Calculated properties

La3Au3Bi4 (space group I-43d, cubic) by r2SCAN+rVV10 => net spin moment 0.00 μ_B/atom
La3Ni2TaO9 (space group P21/c) by r2SCAN+U => bulk modulus B 157 GPa
cubic strontium germanate by HSE06 => calculated smallest direct band-gap energy E_g,dir 2.73 eV; vs measured: smallest direct gap 3.5 eV (cubic perovskite)
Fe2TiO5 (ferric titanate) (space group C2/c, monoclinic) by HSE06 => E_f -2.27 eV/atom; vs measured: Fe2TiO5 (pseudobrookite, Cmcm): formation enthalpy -1753.5 kJ/mol (298 K)
Cu3GaTiSe4 (space group P-43m, cubic) by HSE06 => calculated smallest direct band-gap energy E_g,dir 2.31 eV, mass per unit volume 4.88 g cm⁻³, energy relative to competing phases 120 meV atom⁻¹
cubic barium stannate (space group Pm-3m, cubic), (110) facet by r2SCAN => surface formation energy 1.44 J m-2
LiZnTiVN4 (space group I-4) by r2SCAN => elastic shear modulus 59 GPa, Young's modulus 155 GPa
LaRhC (space group P42/mmc, tetragonal) by r2SCAN => net spin moment 0.00 μ_B/atom